monoclinic Ni<sub>4</sub>SiGe<sub>3</sub> (#6), +1.5% uniaxial deformation along [100]
functional: GGA-PBE
V/N: 13.4 A^3/atom

CeGe2Pd2 (I4/mmm), at 8 GPa
functional: SevenNet-0 (machine-learned potential)
V/N: 17.9 A^3/atom

hexagonal antimony triiodide (SbI<sub>3</sub>) (#173)
functional: r2SCAN+D3(BJ)
V/N: 43.5 A^3/atom
measured: SbI3 (R-3): volume = 42.20 Å³/atom (diffraction)

rhombohedral LiSbTe<sub>2</sub> (#166), (0001) in-plane biaxial strain of -3%
functional: vdW-DF-cx
V/N: 26.7 A^3/atom

orthorhombic Hf<sub>4</sub>CN<sub>3</sub> (#65), (001) in-plane biaxial strain of +0.5%
functional: GGA-PBE
V/N: 12.1 A^3/atom

monoclinic Ga<sub>3</sub>AlO<sub>6</sub> (#8), +1% uniaxial deformation along [010]
functional: GGA-PBEsol
V/N: 10.3 A^3/atom

Ta2TiMoS8 (Pmm2), -0.5% biaxial strain in the (010) plane
functional: optB88-vdW
V/N: 19.1 A^3/atom

orthorhombic Hf<sub>2</sub>ZrTiO<sub>8</sub> (#21), +1.6% uniaxial deformation along [001]
functional: r2SCAN meta-GGA
V/N: 13.4 A^3/atom

W2MoGeSi5 (Cm), +0.75% biaxial strain in the (001) plane
functional: PET-OMAD-S (machine-learned potential)
V/N: 13.8 A^3/atom

cubic perovskite CsCdBr3 (Pm-3m)
functional: MACE-MPA-0 (machine-learned potential)
V/N: 36.0 A^3/atom
measured: volume = 30.28 Å³/atom (diffraction)

MnFe2 (P-3m1), -1.5% biaxial strain in the (10-10) plane
functional: GGA-PBE
V/N: 11.1 A^3/atom

monoclinic W<sub>2</sub>Mo<sub>2</sub>S<sub>7</sub>Se (#6), (001) in-plane biaxial strain of -1.5%
functional: PBE+D3(BJ)
V/N: 17.2 A^3/atom

Mg3Sc (P63/mmc)
functional: PET-MAD-S 1.6 (machine-learned potential)
V/N: 25.8 A^3/atom

tetragonal BaLaAlO<sub>4</sub> (#107)
functional: GGA-PBEsol
V/N: 13.3 A^3/atom

olivine lithium manganese arsenate
functional: PBE+U
V/N: 12.1 A^3/atom

monoclinic HfTi<sub>3</sub>O<sub>8</sub> (#6), (001) in-plane biaxial strain of -2%
functional: GGA-PBEsol
V/N: 17.1 A^3/atom